First-principles data

In the lab, Cs2NaAlF6 (Fm-3m) shows a = 8.628 Å (cubic elpasolite, high-pressure form). r²SCAN predicts that Cs₂NaAlF₆ [Fm-3m] has a cell length a of 8.598 Å.

r²SCAN predicts that a Si_Sb center (site 1 of 3) in GaAl₅As₃Sb₃ [Pmm2] (sublattice concentration 1/6) has a cell length a of 4.145 Å, a b of 4.127 Å, a unit-cell parameter c of 17.81 Å, a mean distance between the dopant and its 4 nearest neighbours of 2.449 Å and a relative change in volume per atom of -2.149 %.

HSE06 predicts that a S_O center (site 1 of 2) in MgAl₂TiO₆ [R3] (sublattice concentration 1/24) has a cell length a of 4.966 Å, a unit-cell parameter c of 13.47 Å, a mean distance between the dopant and its 4 nearest neighbours of 2.239 Å and a relative change in volume per atom of 4.042 %.

Measurements on Yb5Au3 (I4/mcm) find a = 7.793, c = 14.26 Å (diffraction). r²SCAN gives Yb₅Au₃ [I4/mcm] a cell length a of 7.675 Å and a unit-cell parameter c of 14.07 Å.

r²SCAN gives a Ge_Ga center in Y₄Cu₂ZnGa [R-3m] (sublattice concentration 1/4) a cell length a of 4.971 Å, a unit-cell parameter c of 24.54 Å, a mean distance between the dopant and its 8 nearest neighbours of 3.050 Å and a relative change in volume per atom of -0.055 %.

r²SCAN predicts that a Bi_Te center in Pb₆S₅Te [P2/m] (sublattice concentration 1/4) has a cell length a of 7.414 Å, a b of 4.295 Å, a unit-cell parameter c of 10.50 Å, a mean distance between the dopant and its 6 nearest neighbours of 3.116 Å and a relative change in volume per atom of -0.448 %.

r²SCAN gives Li₂BaSrSb₂ [P-3m1] a cell length a of 4.867 Å and a unit-cell parameter c of 8.788 Å.

r²SCAN predicts that Sr substituting for Ba in BaPt2Zn2 [I4/mmm] (1 in 5) has a cell length a of 4.332 Å, a unit-cell parameter c of 11.01 Å, a mean distance between the dopant and its 16 nearest neighbours of 3.413 Å and a relative change in volume per atom of -1.107 %.

r2SCAN+D3(BJ) predicts that HfTeHI [R3m] has a cell length a of 3.743 Å and a unit-cell parameter c of 22.39 Å.

r²SCAN gives Ba substituting for K in K2LiCrF6 [Fm-3m] (1 in 8) a cell length a of 7.983 Å, a mean distance between the dopant and its 12 nearest neighbours of 2.780 Å and a relative change in volume per atom of 2.197 %.

GGA-PBEsol gives ZrTiSi₂Te₂ [P4mm] a cell length a of 3.637 Å, a unit-cell parameter c of 8.874 Å, a density of 6.373 g/cc, a mean NN distance of 2.714 Å and a mean separation ⟨d⟩ between silicon and its 8 closest neighbors of 2.652 Å.

r²SCAN predicts that a Zr_Y center (10-fold site) in Y₃Pd₂ [R-3] (sublattice concentration 1/18) has a cell length a of 8.714 Å, a unit-cell parameter c of 16.61 Å, a mean distance between the dopant and its 10 nearest neighbours of 3.115 Å and a relative change in volume per atom of -1.041 %.

GGA-PBEsol gives Y₅ErO₉ [P31m] (intermediate pair configuration) a cell length a of 6.296 Å, a unit-cell parameter c of 11.54 Å and a shortest Er–Er distance of 5.755 Å.

r²SCAN predicts that S substituting for Te in Cd2HgSe2Te [P3m1] (1 in 4) has a cell length a of 4.406 Å, a unit-cell parameter c of 10.77 Å, a mean distance between the dopant and its 4 nearest neighbours of 2.584 Å and a relative change in volume per atom of -2.708 %.

r²SCAN gives a Ga_Cd center in Cu₂CdGeS₂Se₂ [C2] (sublattice concentration 1/4) a cell length a of 12.11 Å, a b of 5.610 Å, a unit-cell parameter c of 5.621 Å, a mean distance between the dopant and its 4 nearest neighbours of 2.402 Å and a relative change in volume per atom of -0.508 %.

In experiments on Se (P3121), a = 4.368, c = 4.958 Å (trigonal chain structure, x-ray diffraction). r2SCAN+D3(BJ) gives trigonal Se [P3121] a cell length a of 4.325 Å and a unit-cell parameter c of 5.022 Å.